1. rhombohedral Ga12ZnO19 (space group R-3, no. 148): r²SCAN incompressibility 189 GPa
2. LaMg2Bi2 (space group P-3m1): r2SCAN+rVV10 incompressibility 47 GPa
3. tetragonal BeSr2Si2O7 (space group P-42_1m, no. 113): r²SCAN incompressibility 113 GPa
4. spinel magnesium chromite: r2SCAN+U incompressibility 187 GPa [expt.: bulk modulus 189 GPa (spinel)]
5. tetragonal cadmium diphosphide (CdP2) (space group I4_122, no. 98): r²SCAN incompressibility 53 GPa
6. ZnSiS3 (space group P42/mnm): r²SCAN incompressibility 34 GPa
7. PbVO3 (space group P4mm): r2SCAN+U incompressibility 65 GPa
8. Li2MgSe2 (space group P-3m1): r2SCAN+rVV10 incompressibility 49 GPa
9. Fe6O7 (space group P21/c): r2SCAN+U incompressibility 171 GPa
10. orthorhombic Al2PtPd2Mg (space group Pmc2_1, no. 26): r²SCAN incompressibility 153 GPa
11. triclinic TiNi7CuLi2O11 (space group P1, no. 1): r²SCAN incompressibility 180 GPa
12. Mg2AlF7 (space group P-1): r²SCAN incompressibility 83 GPa